- double perovskite MoMnBa2O6: DFT (PBEsol) average DOS within approximately ±0.4 eV of the Fermi level 0.339 states/eV per atom, spin polarization near the Fermi level 5.23 %, maximum local spin moment 3.628 μB [expt.: ordered moment 4.04 μB (cubic rock-salt-ordered double perovskite, powder, for Mn, neutron diffraction)]
- TiVO4 in I-4m2, (100) surface, 5.7 Å film: DFT (PBE) average DOS within approximately ±0.2 eV of the Fermi level 0.255 states/eV per atom, spin polarization near the Fermi level 75.44 %, maximum local spin moment 0.668 μB